PET-OMat-S+D3(BJ) (machine-learned potential) run on HfSiC2 (No. 156) finished: volume = 13 Å³ per atom
MACE-MPA-0 (machine-learned potential) run on lead mercury selenide (Pb2HgSe3) (No. 164) finished: volume = 28 Å³ per atom
Stillinger-Weber (force field) run on cadmium zinc sulfide (CdZn2S3) (No. 156), -0.8% (0001) biaxial strain finished: volume = 21 Å³ per atom
GFN1-xTB (tight binding) run on ordered Si0.5Ge0.5 (No. 187), +1.6% (10-10) biaxial strain finished: volume = 23 Å³ per atom
DFT (PBEsol) run on strontium zirconium tin sulfide (Sr2ZrSnS6) (No. 164), at 4.5 gigapascals finished: volume = 22 Å³ per atom
PBEsol+D3 run on Ba2OTe (No. 156), at 3 gigapascals finished: volume = 34 Å³ per atom [experiment: Ba2OTe (P4/nmm) at ambient pressure: volume = 31.49 Å³/atom (200 K, diffraction)]
rev-vdW-DF2 run on Ge2Si (No. 119), +1% (110) biaxial strain finished: volume = 23 Å³ per atom
PET-MAD-S 1.6 (machine-learned potential) run on La3NbO7 (Cmcm), -2.4% uniaxial strain along [100] finished: volume = 15 Å³ per atom [experiment: unstrained La3NbO7 (Cmcm): volume = 15.01 Å³/atom (diffraction)]